ReGa2Sn [P42/mnm] was studied in r2SCAN+rVV10, where its D_calc equals 9.39 g/cm3 and its atomization energy per atom equals 4.36 eV per atom.
Within DFT-HSE06, YInS2 [R-3m] is found to have a volume of 25.8 Å³ per atom.
SrMgCd2O4 [Pmn21] was studied in DFT-r2SCAN, where its elastic shear modulus equals 21 GPa and its Young's modulus of elasticity equals 59 GPa.
TiNiPb [P-4m2] was studied in DFT-PBEsol, where its E_form equals -0.23 eV per atom.
Within DFT-HSE06, Cd2InAsS2 [Cmc21] is found to have a calculated Eg^dir of 1.56 eV and a calculated band gap with SOC of 1.51 eV.
Fe2Sn3Sb(1 0 1) [Fmm2] was studied in DFT-r2SCAN, where its surface energy equals 0.65 J/m^2.
Within DFT-r2SCAN, Ba2TaO4 [P4/mmm] is found to have an elastic shear modulus of 65 GPa and a Young's modulus of elasticity of 168 GPa.
Within an optimally tuned hybrid (PBE-based, with a spin-orbit correction), Cs2GeICl3 [Pnma] is found to have a calculated smallest vertical gap minus fundamental gap at the optimally tuned hybrid level of 0.00 eV.
Within r2SCAN+rVV10, CaSnTe2 [P4/mmm] is found to have an elastic shear modulus of 26 GPa and a Young's modulus of elasticity of 66 GPa.
Mg3InB2 [P3m1] (spin-orbit: if heavy) was studied in phonons alone in r2SCAN, at 300 K, where its ρph(300 K) from r2SCAN with any SOC correction equals 9.76 μΩ-cm and its conduction-electron mean free path at 300 K calculated with r2SCAN plus any correction for spin-orbit interaction equals 14.5 nm.
LaAsO4 [I41/amd] was studied in a learned potential, quasi-harmonic to first order, on a structure that the potential relaxed and DFT didn't, where its MLIP-predicted c-axis CTE at 300 K equals 5.8 ppm/°C.
Within DFT-r2SCAN, ScSi(1 1 2) [I41/amd] is found to have a work function φ of 4.04 eV.
Within DFT-r2SCAN, ZnGeN2 [I-42d] is found to have a volume of 11.4 Å³ per atom. As measured, ZnGeN2 (Pna21) has a volume of 11.40 Å³/atom (diffraction).
LiAlSi [F-43m] was studied in r2SCAN with the gap of HSE06, with independent particles, where its k_film(365 nm) equals 2.44 and its real part of the film's complex refractive index at 365 nm equals 5.96.
Bi8TiF6(1 1 -1) [P21/m] was studied in DFT-r2SCAN, where its surface energy equals 0.12 J/m^2.
Within DFT-HSE06, scheelite-type HfSiO4 [I41/a] is found to have a calculated band gap of 6.73 eV. In the lab, HfSiO4 (amorphous) shows a band gap of 6.0 eV.